r2SCAN meta-GGA gives W on the Mo site (WMo) in FeMoTi6 [I4/mmm, #139] (1 in 4) a lattice constant a of 4.363 Å, a lattice constant c of 13.28 Å, a mean distance from the doped site to its 8 nearest neighbours of 2.632 Å and a change in volume per atom of 0.142 %.
r2SCAN meta-GGA gives Mg substituting for W in WPt2 [Immm] (1 in 9) a substitution energy of -0.7 eV.
r2SCAN+rVV10 predicts that Ag on the Al site (AgAl) in AlCuPt2 [P4/mmm, #123] (1 in 8) has a density of states within about 0.4 eV of the Fermi level of 0.250 states/eV per atom.
DFT (PBEsol) predicts that Pt8Ir [I4/mmm, #139] has a formation energy of 0.0 eV per atom.
r2SCAN meta-GGA predicts that the (0 1 0) Zn2ZrSc surface [Cmcm, #63] (9.3 Å film) has a work function of 4.0 eV.
DFT (PBEsol) gives fluorite-type magnesium fluoride [Fm-3m, #225] a volume of 10 Å³ per atom. In experiments on MgF2 (P42/mnm), the volume is 10.87 Å³/atom (diffraction).
HISS gives the (1 0 0) Tl2MgSiTe4 surface [I-42m, #121] (4.2 Å film) a calculated band gap of 1.5 eV.
r2SCAN meta-GGA gives the (100) surface of TiNbMo4 [Cmmm] (8.9 Å film) a density of states within about 0.2 eV of the Fermi level of 0.831 states/eV per atom.
r2SCAN+rVV10 predicts that Zr on the Nb site (ZrNb) in Nb3S4 [P63/m, #176] (1 in 12) has a substitution energy of -1.1 eV.
SevenNet-l3i5 (machine-learned potential) predicts that a neutral vacancy on the S sublattice (VS) in Sc2SbS [R3m, #160] (28-atom cell, from the pure elements) has a formation energy of 4.3 eV.
MACE-MPA-0 (machine-learned potential) gives a neutral K-on-Cs antisite (KCs) in IrKCs2H6 [Fm-3m, #225] (40-atom cell, from the pure elements) a formation energy of 0.0 eV.
HSE06 hybrid DFT gives the (1 0 0) FeMnYSi2 surface [I-4m2, #119] (3.8 Å film) (remark: doubtful) a work function of 3.8 eV.
DFT (PBEsol) predicts that NiPd3Co2 [P1, #1] has a volume of 13 Å³ per atom.
PET-OMAD-S (machine-learned potential) gives Ti5Zr3PN7 [C222, #21] (middle pair) an interaction energy of the pair (negative for attraction) of 0.840 eV.
r2SCAN+rVV10 predicts that As substituting for Si in Ta3Si2 [P4/mbm] (1 in 12) has a density of states within about 0.4 eV of the Fermi level of 0.503 states/eV per atom.
rev-vdW-DF2 predicts that In on the Pt site (InPt) in sudovikovite (platinum diselenide) (1 in 9) has a density of states within about 0.4 eV of the Fermi level of 0.313 states/eV per atom.
HISS predicts that a (101) film of TaAu (about 12 Å thick ({111} on the underlying cubic axes), with V for the outermost Ta) has a calculated band gap of 0.0 eV.
TM gives vanadium on the Ta site in a sheet of W2TaS4Se2 (1 in 5) (remark: doubtful) a work function of 5.4 eV.
r2SCAN meta-GGA gives PtPbAsO6 [P312] a lattice constant a of 5.095 Å and a lattice constant c of 5.040 Å.
HSE06 hybrid DFT gives In on the Ga site (InGa) (site 2 of 6) in Ga6As5Sb [Pm, #6] (1 in 24) a calculated widest gap near the Fermi level of 0.704 eV and a calculated gap between filled and empty levels of 0.704 eV.
r2SCAN meta-GGA predicts that Cd on the Zn site (CdZn) in Zn2AgMg5 [I4/mcm, #140] (25% Cd) (remark: doubtful: the k-mesh, or the interpolation on it, may be too coarse) has a lattice constant a of 7.146 Å and a lattice constant c of 12.43 Å.
DFT (PBEsol) gives Mg3PdAl3Ge2 [P-62m] a bulk modulus of 81 GPa.
HSE06 hybrid DFT gives the (110) surface of GdCu2In [Fm-3m] (4.6 Å film) (remark: doubtful: it includes the strain energy of another functional's geometry) a surface energy of 1.2 J/m².
r2SCAN meta-GGA gives the (100) surface of LaCu2InGe [P4/nmm] (6.4 Å film) a work function of 3.8 eV.